| Formula | Symmetry | Case | Functional | Remark | Result | measured |
|---|---|---|---|---|---|---|
| In4Al2As3Sb3 | P3m1 | - | vdW-DF2 | - | mean atomic volume 34 Å3/atom | - |
| CdHgS2 | R3m, #160 | - | DFT (PBEsol) | - | mean atomic volume 25 Å3/atom | - |
| Ba2MnZn2As2O2 | I4/mmm, #139 | +0.5% biaxial strain in the (001) plane | r2SCAN+rVV10 | - | magnetic moment 0.5 μB/atom | - |
| K2AlH5 | P4/mmm, #123 | - | hybrid DFT (HSE06) | - | C13 10.46 GPa; C33 63.32 GPa; C44 15.10 GPa; Poisson's ratio from the Hill-averaged bulk and shear moduli 0.211; polycrystalline P-wave velocity 5.284 km/s; S-wave velocity of the polycrystalline material 3.199 km/s | - |
| CrBiO4 | C2/c | - | PET-OMat-S (machine-learned potential) | without LO-TO splitting | highest-frequency Γ mode without LO–TO splitting 713 cm-1 | - |
| BaPb2F6 | Immm | at 5 GPa | DFT (r2SCAN) | - | a 4.178 Å; b 5.892 Å; lattice parameter c 12.46 Å; crystal density 7.211 g/cc; ⟨d_NN⟩ 2.520 Å; smallest first-neighbour distance of lead 2.506 Å | - |
| CuAsTe | P-3m1 | - | hybrid DFT (HSE06) | - | mean atomic volume 25 Å3/atom | - |
| BaMgB2O5 | C2, #5 | -1% biaxial strain in the (100) plane | HSE12s | - | mean atomic volume 13 Å3/atom | - |
| Ti3Cu4Ga2 | P-62m, #189 | - | optB88-vdW | - | mean atomic volume 14 Å3/atom | - |
| Ba2SnGeO6 | P2_1, #4 | - | GW (G₀W₀@r2SCAN) | - | calculated minimum direct energy gap 5.005 eV | - |
| Pt7Ag | Fm-3m, #225 | - | N12 | doubtful | density of states N(E) averaged over approximately E_F ± 0.2 eV 1.378 states/eV per atom | - |
| In4NAs3 | Amm2, #38 | - | r2SCAN+SOC | - | mean atomic volume 25 Å3/atom | - |
| Ti3MoSi2 | Fmm2, #42 | +2% uniaxial strain along [010], other dimensions held | DFT-LDA | - | density of states N(E) averaged over approximately E_F ± 0.2 eV 0.764 states/eV per atom; total energy per atom referenced to zero strain 6.220 meV per atom; uniaxial stress (tension positive) 6.616 GPa | - |
| Sr2ScO3Cl | P4/nmm | - | DFT (PBEsol) | - | mean atomic volume 16 Å3/atom | - |
| AlSeH | P1, #1 | - | r2SCAN+D3(BJ) | - | a 3.739 Å; b 3.740 Å; crystal density 2.768 g/cc; ⟨d_NN⟩ 1.877 Å; average bond length from Se to its 3 closest atoms 2.443 Å | - |
| MgAg2Al2 | C2/m | +2.4% biaxial strain in the (001) plane | hybrid DFT (HSE06) | doubtful | total energy per atom referenced to zero strain 7.982 meV per atom | - |
| PtPd3 | R-3m, #166 | - | DFT (r2SCAN) | - | density of states N(E) averaged over approximately E_F ± 0.2 eV 1.958 states/eV per atom; average Fermi velocity 3.024 10⁵ m/s | - |
| LaRuSn | P4/nmm, #129 | - | rev-vdW-DF2 | - | mean atomic volume 26 Å3/atom | - |
| SrFe2Sb2 | P-3m1 | - | DFT (r2SCAN) | - | magnetic moment 1.2 μB/atom | - |
| Nb2Te | P4/nmm, #129 | - | HSE06+D3(BJ) | - | mean atomic volume 20 Å3/atom | - |
| CaZn4SeTe4 | Imm2, #44 | - | DFT (PBEsol) | - | effective mass of electrons 0.12 m_e | - |
| CaTe | F-43m, #216 | - | hybrid DFT (HSE06) | - | calculated E_g 3.9 eV | CaTe (Fm-3m): optical gap 4.1 eV |
| Nb3MoRu2 | Cmmm, #65 | +0.75% biaxial strain in the (001) plane | DFT (PBEsol) | - | lowest zone-center optical phonon frequency (negative if imaginary) 117.3 cm-1 | - |
| LuNbO4 | Cmcm, #63 | - | DFT (PBEsol) | - | Debye temperature from elastic constants 314.4 K | - |
| Y2IrAuC | P4/mmm, #123 | - | vdW-DF-cx | - | density of states N(E) averaged over approximately E_F ± 0.4 eV 0.368 states/eV per atom | - |
| Ba2SeH2 | I4/mmm, #139 | - | MACE-MPA-0 (machine-learned potential) | - | lowest zone-center optical phonon frequency (negative if imaginary) 59.69 cm-1 | - |
| Mg2ZnSeTe2 | I-4m2, #119 | - | DFT (PBEsol) | - | Debye temperature from elastic constants 211.4 K | - |
| Mg2STe | P3m1 | - | hybrid DFT (HSE06) | - | calculated minimum direct energy gap 2.369 eV | - |
| Ca2ScNbO6 | Fm-3m, #225 | - | DFT (PBEsol) | - | effective mass of electrons 0.56 m_e | - |
| Ti5Pd | Cmmm | - | EAM (force field) | without LO-TO splitting | highest-frequency Γ mode without LO–TO splitting 293 cm-1 | - |
| AuInTe2 | P1, #1 | +0.8% biaxial strain in the (001) plane | DFT (r2SCAN) | without LO-TO splitting | highest-frequency Γ mode without LO–TO splitting 190 cm-1 | - |
| Zr3NbPd8 | C2/m | - | DFT-LDA | doubtful: it includes the strain energy of another functional's geometry | formation energy per atom -0.7 eV per atom | - |